Computed values

RuLa2LiO6 (C2/m) was studied in DFT (r2SCAN) (remark: not the ground state; without LO-TO splitting), where its highest optical phonon frequency at Γ equals 705 cm-1. Within DFT-PBEsol, NiWTi2 (Fm-3m) (+0.5% [001] uniaxial strain) is found to have a volume of 14 Å³/atom. Within SCAN, ordered Hf0.5Zr0.5Al2 (F-43m) is found to have a volume of 17 Å³/atom. InTi2C (R3m) was studied in DFT-PBEsol, where its average DOS within approximately ±0.2 eV of the Fermi level equals 0.322 states/eV per atom and its mean carrier speed at the Fermi energy equals 4.281 10⁵ m/s. Within hybrid DFT (HSE06), VTiSi (P4/nmm) ([100] axis strained by +2%, remaining dimensions unchanged) is found to have a softest optical mode frequency at q = 0 (negative if unstable) of 164.4 cm-1. SnZr2 (P63/mmc) was studied in WC, where its formation energy from the elements equals -0.5 eV per atom. ZnBe3S3Te (R3m) was studied in r2SCAN+rVV10, where its volume equals 17 Å³/atom. TlCoF6 (R-3) was studied in r2SCAN+rVV10, where its volume equals 13 Å³/atom. Ta3ZrC4 (I4/mmm) was studied in SevenNet-l3i5 (machine-learned potential), where its softest optical mode frequency at q = 0 (negative if unstable) equals 109.3 cm-1. Within hybrid DFT (HSE06), InAl2RhMg2 (C2/m) (remark: doubtful: the cell and its end members may not have kept one structure) is found to have a ΔE_mix vs. R-3m Mg2RhAl3 and R-3m Mg2RhIn3 of 22.81 meV/atom. VNbSi (P4/nmm) was studied in DFT (r2SCAN), where its unit-cell edge length a equals 3.542 Å, its c-axis lattice parameter equals 7.018 Å, its ρ_calc equals 6.486 g cm⁻³ and its average distance from each atom to its closest neighbor equals 2.547 Å. Within DFT (LDA), InCuMg (I4mm) is found to have an average DOS within approximately ±0.2 eV of the Fermi level of 0.275 states/eV per atom. Al2InLuO6 (P-3m1) was studied in HISS, where its conduction-band effective mass equals 0.43 m0. Hg2Au3 (I4/mmm) was studied in DFT (LDA) (remark: doubtful), where its average DOS within approximately ±0.2 eV of the Fermi level equals 0.327 states/eV per atom. As measured, unstrained AgAlO2 (R-3m) has an optical gap of 3.6 eV (powder, diffuse reflectance). delafossite AgAlO2 (R-3m) (-0.75% biaxial strain in the (10-10) plane) was studied in evGW0@PBEsol, where its theoretical bandgap equals 2.8 eV. When BN (hexagonal (layered), P63/mmc) is measured, the smallest direct gap is 6.42 eV (film, 300 K, photocurrent excitation spectroscopy). BN (F-43m) (-1% biaxial strain in the (111) plane) was studied in hybrid DFT (HSE06), where its theoretical minimum direct energy gap equals 10.46 eV. Within WC, In5GaAs2Bi4 (C2) is found to have an average DOS within approximately ±0.4 eV of the Fermi level of 0.117 states/eV per atom. Within SCAN, Al3PdHf2 (R-3m) is found to have an average DOS within approximately ±0.2 eV of the Fermi level of 0.769 states/eV per atom. Sc2S2Te (Immm) was studied in DFT-PBEsol, where its bulk modulus K equals 53 GPa. ordered Si0.5Ge0.125Sn0.375 (R3m) ((0001) plane strained biaxially by -2%) was studied in PET-OMAD-S (machine-learned potential), where its elastic strain energy equals 6.631 meV/atom and its mean in-plane stress σ∥ (positive = tensile) equals -2.159 GPa. GdAsO4 (I41/amd) was studied in SOGGA11, where its theoretical bandgap equals 3.2 eV. Cd3SSeTe (P3m1) was studied in Stillinger-Weber (force field), where its softest optical mode frequency at q = 0 (negative if unstable) equals 54.06 cm-1. Within optPBE-vdW, PbLi2GeS3Se (Cm) is found to have a formation energy from the elements of -0.9 eV per atom. In the lab, WCl6 (R-3) at ambient pressure shows a highest zone-centre phonon of 409 cm⁻¹ (powder, 295 K, FT-Raman). WCl6 (R-3) (at a pressure of 2 GPa) was studied in rev-vdW-DF2 (remark: without LO-TO splitting), where its highest optical phonon frequency at Γ equals 408 cm-1.